First-principles data

Crystal & Space group & Functional & Average volume per atom [A^3/atom] & expt. \\
\hline
Ca₃GeO₅ & #215 & GGA-PBEsol & 14.2 & - \\
CdTi & #187 & optB88-vdW & 19.2 & CdTi (P4/nmm): volume 18.88 Å³/atom (diffraction) \\
Br₃CsPd & #12 & GGA-PBEsol & 35.8 & - \\
AgGeIn₂Sr & #107 & SevenNet-l3i5 (machine-learned potential) & 25.8 & - \\